First-principles data

Within PET-OMat-S (machine-learned potential), hcp Sc (P63/mmc) is found to have an elastic stiffness coefficient c44 of 26.44 GPa, a polycrystalline Poisson's ratio ν (Hill average) of 0.289, a longitudinal sound velocity vl (polycrystalline) of 5.237 km/s, a polycrystalline transverse sound velocity of 2.851 km/s and a θD from the mean sound velocity of 325.2 K. Measurements on it find a C44 of 27.7 GPa (hcp, single crystal, 298 K), a Poisson's ratio of 0.269, a longitudinal speed of sound of 5.57 km/s (polycrystal, transducer transit time), a transverse speed of sound of 3.07 km/s and a Debye temperature of 345.3 K (α, hcp, at 0 K).
ordered Zn2Sn0.5Si0.5O4 (I-4) was studied in MACE-MPA-0 (machine-learned potential), where its elastic stiffness coefficient c44 equals 46.58 GPa, its polycrystalline Poisson's ratio ν (Hill average) equals 0.361, its longitudinal sound velocity vl (polycrystalline) equals 5.600 km/s, its polycrystalline transverse sound velocity equals 2.611 km/s and its θD from the mean sound velocity equals 373.3 K.
Within PET-OMat-S (machine-learned potential), In2GaP3 (P3m1) is found to have an elastic stiffness coefficient c44 of 31.24 GPa, a polycrystalline Poisson's ratio ν (Hill average) of 0.267, an empirically predicted hardness HV of 5.195 GPa, a longitudinal sound velocity vl (polycrystalline) of 4.948 km/s, a polycrystalline transverse sound velocity of 2.791 km/s and a θD from the mean sound velocity of 317.9 K.
CdCoO2 (P-4m2) was studied in SevenNet-l3i5 (machine-learned potential) (remark: not the ground state), where its elastic stiffness coefficient c44 equals 30.07 GPa, its polycrystalline Poisson's ratio ν (Hill average) equals 0.396, its longitudinal sound velocity vl (polycrystalline) equals 4.571 km/s, its polycrystalline transverse sound velocity equals 1.899 km/s and its θD from the mean sound velocity equals 262.5 K.